{"formula": "InSbS₃", "sg": "Pnma, #62", "xc": "r²SCAN", "lattice constant a [Å]": 9.415, "lattice constant b [Å]": 3.839, "lattice constant c [Å]": 13.58, "density [g/cm³]": 4.502, "mean distance to the nearest neighbour [Å]": 2.537, "mean distance from Sb to its 3 nearest neighbours [Å]": 2.542, "experiment": "a = 9.3, b = 3.816, c = 13.348 Å (cell quoted from ICSD 300207, on the paper's own axes)"}
{"formula": "1T-hafnium(IV) sulfide", "sg": "P3̄m1, #164", "case": "-4.5% uniaxial strain along [11-20], other dimensions held", "xc": "HSE06+D3(BJ)", "computed smallest direct gap [eV]": 2.363}
{"formula": "D1a WNi₄", "xc": "GGA-PBEsol", "bulk modulus [GPa]": 264}
{"formula": "HfSi₃C₄", "sg": "P4̄m2, #115", "xc": "PET-MAD-S 1.6 (machine-learned potential)", "remark": "doubtful: the cell is unstable against strain in DFT", "bulk modulus [GPa]": 194}